Task: estimate the DFT-PBEsol result for monoclinic chromium tantalum nitride (CrTaN2) in Cm (remark: not the ground state).
Answer: cell volume per atom 10.9 A^3/atom

Q: What does MACE-MPA-0 (machine-learned potential) give for trigonal copper indium scandium oxide (Cu2InScO4) in P-3m1?
A: The cell volume per atom is 13.7 A^3/atom.

Measurements on InTaO4 (P2/c) find a volume of 11.98 Å³/atom (diffraction).
Q: What does DFT-r2SCAN give for wolframite InTaO4 in P2/c?
A: The cell volume per atom is 12.2 A^3/atom.

In experiments on In2Te5 (C2/c), the volume is 35.19 Å³/atom (diffraction).
Q: What does SevenNet-l3i5 (machine-learned potential) give for tetragonal In2Te5 (diindium pentatelluride) in I4/m?
A: The cell volume per atom is 37.5 A^3/atom.

Task: estimate the MACE-MPA-0 (machine-learned potential) result for Th2Al5Pt in Amm2.
Answer: cell volume per atom 20.9 A^3/atom

Task: estimate the DFT-r2SCAN result for trigonal Sc3Ga2B4Al3N12 in P3.
Answer: cell volume per atom 9.8 A^3/atom

In experiments on InGaO3 (P63/mmc), the volume is 11.42 Å³/atom (diffraction).
Q: What does DFT-PBEsol give for rhombohedral indium gallium oxide (InGaO3) in R3c?
A: The cell volume per atom is 11.1 A^3/atom.

Q: What does GFN1-xTB (tight binding) give for Pb3CdSeTe3 in Amm2?
A: The cell volume per atom is 28.9 A^3/atom.